Compound	Symmetry	Case	experimental value	Functional	Remark	Result
CuAlAsI	-	2D sheet	-	DFT (PBE)	-	electronic density of states near the Fermi level (within about 0.2 eV) 0.534 states/eV per atom
ordered Hf0.5Zr0.5C	R-3m	+1.8% shear strain between [0001] and [1-100]	-	DFT (PBEsol)	-	electronic density of states near the Fermi level (within about 0.2 eV) 0.146 states/eV per atom; E(ε) − E(0) 2.426 meV atom⁻¹; shear stress component 3.462 GPa
NiFe	R-3m	-	NiFe (alloy, Fm-3m): ordered moment = 2.6 μB (for Fe, neutron diffuse scattering)	DFT (PBEsol)	-	electronic density of states near the Fermi level (within about 0.2 eV) 0.849 states/eV per atom; avg. Fermi velocity v_F 3.599 10⁵ m/s; spin polarisation of the electronic states near the Fermi level -51.84 %; maximum local spin moment 2.460 μB
SrTaP2Br	Ima2	on the lattice of SrTaP2Cl	-	DFT (PBE)	-	electronic density of states near the Fermi level (within about 0.2 eV) 0.199 states/eV per atom
NdAuPb	P-3m1	-	-	DFT (PBEsol)	-	electronic density of states near the Fermi level (within about 0.2 eV) 1.838 states/eV per atom; spin polarisation of the electronic states near the Fermi level 64.82 %; maximum local spin moment 3.236 μB; energy relative to the P63mc phase 102.6 meV atom⁻¹
PdAu	R-3m	+3.6% biaxial strain in the (10-10) plane	-	DFT (PBEsol)	-	electronic density of states near the Fermi level (within about 0.2 eV) 0.651 states/eV per atom; avg. Fermi velocity v_F 5.143 10⁵ m/s; E(ε) − E(0) 24.42 meV atom⁻¹; average in-plane stress (σ_xx + σ_yy)/2 (tensile > 0) 6.905 GPa
titanium monoaluminide	C2/m	-	-	r2SCAN meta-GGA	-	electronic density of states near the Fermi level (within about 0.2 eV) 0.585 states/eV per atom
InVTe4	P-6m2	-	-	PBE+D3(BJ)	doubtful	electronic density of states near the Fermi level (within about 0.2 eV) 0.845 states/eV per atom
Li5In4	P-3m1	+2.4% uniaxial strain along [11-20], other dimensions held	-	DFT (PBEsol)	-	electronic density of states near the Fermi level (within about 0.2 eV) 0.173 states/eV per atom; E(ε) − E(0) 2.553 meV atom⁻¹; uniaxial stress (+ tensile, − compressive) 1.967 GPa
NbCrN	P4/nmm	-	-	DFT (PBE)	-	electronic density of states near the Fermi level (within about 0.2 eV) 0.386 states/eV per atom
arsenic	Pm-3m	-	-	DFT (PBEsol)	-	electronic density of states near the Fermi level (within about 0.2 eV) 0.422 states/eV per atom; avg. Fermi velocity v_F 16.03 10⁵ m/s
TaVSe5	I4mm	at 3 GPa	-	DFT (PBEsol)	-	electronic density of states near the Fermi level (within about 0.2 eV) 0.619 states/eV per atom